First-principles data

At the PET-OMAD-S (machine-learned potential) level, ordered TaW0.5Mo0.5P2 (space group Pmm2) shows a volume per atom of 14.8 Å^3/atom.
According to PET-OMat-S (machine-learned potential), ordered Ti0.5Hf0.5 (space group Pmm2) (+2% axial strain in the [100] direction) has a volume per atom of 20.1 Å^3/atom.
According to GGA-PBEsol, InLi (space group R-3m) has a volume per atom of 20.7 Å^3/atom. In the lab, InLi (Fd-3m) shows a volume of 19.53 Å³/atom (diffraction).
According to GGA-PBEsol, ordered In0.75Ga0.25As (space group Pmm2) has a volume per atom of 26.8 Å^3/atom.
According to GGA-PBE, YAlO3 (space group Imma) has a volume per atom of 10.4 Å^3/atom. Experiment gives YAlO3 (P63/mmc) a volume of 12.34 Å³/atom (diffraction).
According to GGA-PBE, SnSiO4 (space group Imm2) has a volume per atom of 21.6 Å^3/atom.
According to PET-OMat-S (machine-learned potential), Li2FeCoP2 (space group P-4m2) has a volume per atom of 13.2 Å^3/atom.
According to GGA-PBEsol, Mo2Ti2C3 (space group R3m) (under biaxial strain of +2% in the (0001) plane) has a volume per atom of 11.5 Å^3/atom.